Computed values

monoclinic ScSbSe3 (space group P21/m, no. 11)
functional: PET-OMat-S (machine-learned potential)
volume: 28.4 Å³ per atom

Hf2ZrRu3Fe3Si3 (space group Imm2)
functional: TM
volume: 13.6 Å³ per atom

trigonal SrRu2O6 (space group P-31m, no. 162)
functional: HISS
volume: 13.3 Å³ per atom

rhombohedral Pd3Si2 (space group R-3m, no. 166), +2.4% biaxial strain parallel to (0001)
functional: MACE-MPA-0 (machine-learned potential)
volume: 15.3 Å³ per atom

rhombohedral RbSr2TlI6 (space group R3, no. 146)
functional: DFT (r2SCAN)
volume: 49.3 Å³ per atom

trigonal BaCu2GeS4 (space group P3121, no. 152), +1.6% biaxial strain parallel to (0001)
functional: MACE-MPA-0 (machine-learned potential)
volume: 22.7 Å³ per atom
measured: unstrained BaCu2GeS4 (P31): volume 21.65 Å³/atom (diffraction)

triclinic MgZn3Ge4As8 (space group P1, no. 1)
functional: DFT-PBEsol
volume: 22.9 Å³ per atom

stannite-type CZGeS
functional: r2SCAN+D3(BJ)-ATM
volume: 18.3 Å³ per atom